Calculated properties

Task: estimate the r2SCAN meta-GGA result for NaSr2IO6 in P21/c.
Answer: energy above the hull (EAH) 0.0 meV atom⁻¹, cohesive energy 4.28 eV/atom, crystal density 5.14 g/cm3 and formation enthalpy with spin-orbit coupling -1.978 eV/atom

Q: What does r2SCAN meta-GGA give for ordered In0.75Al0.25P in P-43m?
A: The vibrational Helmholtz energy A_vib at 50 K is 42 meV atom⁻¹, the vibrational Helmholtz energy A_vib at 100 K is 39 meV atom⁻¹, the vibrational Helmholtz energy A_vib at 200 K is 23 meV atom⁻¹, the vibrational Helmholtz energy A_vib at 298 K is -2 meV atom⁻¹, the vibrational Helmholtz energy A_vib at 600 K is -120 meV atom⁻¹ and the vibrational Helmholtz energy A_vib at 1000 K is -335 meV atom⁻¹.

Task: estimate the r2SCAN meta-GGA result for novgorodovaite (Ca2(C2O4)Cl2·2H2O).
Answer: volume per atom 12 Å³ per atom
As measured, Ca2(C2O4)Cl2·2H2O (C2/m) has a volume of 11.88 Å³/atom (diffraction).

Task: estimate the r2SCAN meta-GGA result for β-ZnB4O7.
Answer: √⟨u²⟩ per Cartesian component for Zn at 298 K 0.065 angstrom, √⟨u²⟩ per Cartesian component for B at 298 K 0.057 angstrom and √⟨u²⟩ per Cartesian component for O at 298 K 0.059 angstrom

Q: What does r2SCAN meta-GGA give for PdAuBi2 in P-3m1?
A: The superconducting gap parameter Δ is 0.12 meV, the λ_L is 39 nm, the coherence length ξ is 1100 nm, the Sommerfeld constant γ including the electron-phonon factor (1 + λ) is 5.7 mJ/(K² mol of formula units), the Fermi-level density of states g(E_F) summed over spin is 0.39 per eV per atom and the ω_p is 6.3 eV.

Q: What does r2SCAN meta-GGA give for Zr3WN6 in Cmc21 (at 600 K)?
A: The phonon thermal conductivity in the a direction inside one 100 nm grain is 3.0 W/(m·K), the intragrain lattice thermal conductivity along b for a grain size of 100 nm is 2.2 W/(m·K) and the κ_L ∥ c (within one 100 nm grain) is 3.2 W/(m·K).

Q: What does r2SCAN + SOC give for BiInSe3 in R3m (remark: The undoped crystal's own electrons and holes change the coefficient by 10 μV/K or more up to 10¹⁸ per cm³ at 600 K and up to 10¹⁹ at 900 K, and the second set's often at heavier doping and lower temperature too. Those values hang on the gap, and on giving electrons and holes the same relaxation time. r2SCAN usually makes a gap too narrow. HSE06 gives these bands a gap of 0.64 eV)?
A: The thermopower of the undoped material at 300 K assuming DOS-proportional scattering is -364 uV/K, the thermopower of the undoped material at 600 K assuming DOS-proportional scattering is -225 uV/K and the thermopower of the undoped material at 900 K assuming DOS-proportional scattering is -161 uV/K.

Q: What does r2SCAN meta-GGA give for Sr6Ta2O11 in P1 (remark: signs depend on the cell's orientation)?
A: The piezoelectric matrix element d11 (strain-charge form) is -1.6 pC/N, the piezoelectric matrix element d12 (strain-charge form) is 1.3 pC/N, the piezoelectric matrix element d13 (strain-charge form) is 0.4 pC/N, the piezoelectric matrix element d14 (strain-charge form) is -0.3 pC/N, the piezoelectric matrix element d15 (strain-charge form) is -0.5 pC/N and the piezoelectric matrix element d16 (strain-charge form) is -2.3 pC/N.

Q: What does r2SCAN+U give for Ba3CrNb2O9 in P-3m1 (remark: may be too low, without LO-TO splitting)?
A: The phonon cutoff frequency is 731 1/cm.

Q: What does r2SCAN+rVV10 and r2SCAN give for Ba2MgSb2 in Cmc21?
A: The electron Fröhlich coupling constant is 0.853, the polaron binding energy E_pol (electron) is 16 meV, the polaron effective mass m*_p (electron) is 0.42 m₀, the Frohlich coupling strength for holes is 0.913, the hole polaron binding energy is 17 meV and the hole effective mass including the polaron correction is 0.50 m₀.

Task: estimate the r2SCAN meta-GGA result for SrCu2O3 in Cmmm.
Answer: √⟨u²⟩ per Cartesian component for Sr at 0 K 0.039 angstrom, √⟨u²⟩ per Cartesian component for Cu at 0 K 0.040 angstrom and √⟨u²⟩ per Cartesian component for O at 0 K 0.060 angstrom

Task: estimate the PBEsol+U result for Ca3Mo2Si3O12 in Ia-3d.
Answer: frequency of the most intense IR-active phonon 809 1/cm, infrared intensity I_IR of the strongest IR-active phonon 5337 km/mol, total IR intensity 15757 km/mol and ω_LO,max 960 1/cm

Task: estimate the r2SCAN meta-GGA result for YScS3 in Pnma.
Answer: √⟨u²⟩ per Cartesian component for Y at 298 K 0.102 angstrom, √⟨u²⟩ per Cartesian component for Sc at 298 K 0.087 angstrom and √⟨u²⟩ per Cartesian component for S at 298 K 0.097 angstrom

Task: estimate the r2SCAN meta-GGA result for rutile RhO2 (remark: without LO-TO splitting).
Answer: highest phonon wavenumber at q = 0 (without LO–TO splitting) 723 1/cm

Q: What does r2SCAN+U give for ErFeO3 in Pnma?
A: The rms vibrational amplitude of Er in the a direction at 298 K is 0.060 angstrom, the RMS atomic displacement (Er, b axis, 298 K) is 0.073 angstrom, the rms vibrational amplitude of erbium in the c direction at 298 K is 0.068 angstrom, the rms vibrational amplitude of Fe in the a direction at 298 K is 0.062 angstrom, the RMS atomic displacement (Fe, b axis, 298 K) is 0.061 angstrom and the rms vibrational amplitude of iron in the c direction at 298 K is 0.063 angstrom.

Task: estimate the r2SCAN meta-GGA result for GaO in Imm2 (at 600 K).
Answer: frequency below which phonons contribute 50% of κ_L 76 1/cm and frequency below which phonons contribute 90% of κ_L 173 1/cm

Q: What does r2SCAN meta-GGA give for CuHg2BSe4 in I-4 (at 300 K)?
A: The median mean free path Λ of thermal energy carriers is 26 nm, the median v_g of heat-carrying phonons is 1.5 km/s and the median τ of heat-carrying phonons is 13 ps.

Task: estimate the r2SCAN + SOC result for free holes in Na2MgAlF7 in Imma (remark: The holes are so heavy that they may hop rather than move in bands, which the calculation assumes).
Answer: Seebeck coefficient at 600 K and a carrier concentration of 1e+18 cm⁻³ 851 uV/K, Seebeck coefficient at 600 K and a carrier concentration of 1e+19 cm⁻³ 652 uV/K, Seebeck coefficient at 600 K and a carrier concentration of 1e+20 cm⁻³ 454 uV/K and Seebeck coefficient at 600 K and a carrier concentration of 1e+21 cm⁻³ 256 uV/K

Task: estimate the r2SCAN meta-GGA result for Na2MoO4 in Fd-3m (for T = 600 K).
Answer: cubic force at classical thermal amplitudes (% of harmonic) 22, percent 4-phonon contribution to τ⁻¹ of heat-carrying phonons 23 and coherences' conductivity κ_C as a percentage of total lattice thermal conductivity 28

Task: estimate the r2SCAN meta-GGA result for L21 Ni2ZnGe.
Answer: vibrational Helmholtz energy A_vib at 50 K 28 meV atom⁻¹, vibrational Helmholtz energy A_vib at 100 K 24 meV atom⁻¹, vibrational Helmholtz energy A_vib at 200 K 3 meV atom⁻¹, vibrational Helmholtz energy A_vib at 298 K -28 meV atom⁻¹, vibrational Helmholtz energy A_vib at 600 K -168 meV atom⁻¹ and vibrational Helmholtz energy A_vib at 1000 K -413 meV atom⁻¹

Q: What does r2SCAN meta-GGA give for α-Np?
A: The λ_ep is 0.50, the partial λ of the lowest three phonon branches relative to λ_tot is 18 %, the superconducting transition temperature is 1.0 K, the superconducting Tc from anisotropic theory is 1.1 K, the critical temperature T_c estimated with McMillan's equation is 1.1 K and the Allen-Dynes superconducting critical temperature is 1.1 K.

Q: What does r2SCAN meta-GGA give for Mg2Ge3O8 in C2/m (for T = 600 K)?
A: The phonon thermal conductivity (κ_ph) is 8.7 W/(m·K), the isotopically pure κ_ph is 8.8 W/(m·K), the lattice thermal conductivity including grain-boundary scattering (100 nm grains) is 6.1 W/(m·K), the phonon thermal diffusivity is 2.4 mm²/s, the constant-volume heat capacity is 3.63 MJ/(m³ K) and the mode-heat-capacity-weighted average anharmonic linewidth as a percentage of frequency is 3.2.

Q: What does r2SCAN+U give for Ti2Si2O7 in C2/m?
A: The percentage lattice strain Δa/a at 1% volume dilatation is 0.22, the per cent change in b-axis length for a unit-cell volume change of 1 per cent is 0.45 and the percent change in lattice parameter c per 1% change in volume is 0.33.

Q: What does r2SCAN meta-GGA give for Sr2BiVO6 in Cmc21 (remark: signs depend on the cell's orientation)?
A: The EO coefficient r13 is 2.10 pm/V, the EO coefficient r23 is 1.26 pm/V, the EO coefficient r42 is 1.04 pm/V, the EO coefficient r51 is 0.74 pm/V and the EO coefficient r33 is -0.28 pm/V.